At the r²SCAN level, wurtzite GaSb (space group P63mc) (+0.5% biaxial strain in the (0001) plane) (remark: without LO-TO splitting) shows a highest-frequency Γ mode without LO–TO splitting of 224 cm-1. Measurements on unstrained GaSb (zinc blende, F-43m) find a highest zone-centre phonon of 225.6 cm⁻¹ (Raman scattering).
According to LDA, TaHfS₂Se₂ (space group P3m1, trigonal) (remark: doubtful: it includes the strain energy of another functional's geometry) has a formation energy from the elements of -1.20 eV atom⁻¹.
According to PBE, Mn₇Co (space group Cmmm, orthorhombic) has a net magnetization of 1.18 μB per atom.
According to PBE, SrPbZrTiO₆ (space group Pmm2, orthorhombic) (-3% uniaxial strain along [001]) has a first-shell Zr bond distance (max.) of 2.151 Å and an average transverse strain of 0.698 %.
At the PBEsol level, ordered Hf₀.₅Zr₀.₂₅Ti₀.₂₅O₂ (space group P2, monoclinic) (+2% biaxial strain in the (001) plane) shows an average in-plane stress (tensile positive) of 5.554 GPa.
At the WC level, ordered Hg₀.₅Zn₀.₅S (space group P6₃mc, hexagonal) shows an electron effective mass m* of 0.07 m₀.
According to LDA, SrAgAs (space group P6₃/mmc, hexagonal) (+1.2% uniaxial strain along [1-100]) has a cell parameter a of 4.475 Å, a c lattice constant of 8.143 Å, a D_calc of 6.413 g/cc, an avg. NN distance rNN of 2.803 Å, a shortest As–X distance (X in the first shell) of 2.570 Å and a first-shell As bond distance (max.) of 2.580 Å. In the lab, unstrained SrAgAs (P63/mmc) shows a = 4.529, c = 8.291 Å (diffraction).
According to PBEsol, MgCd₂ (space group C2/m, monoclinic) has a density of states within about 0.2 eV of the Fermi energy of 0.280 states/eV per atom.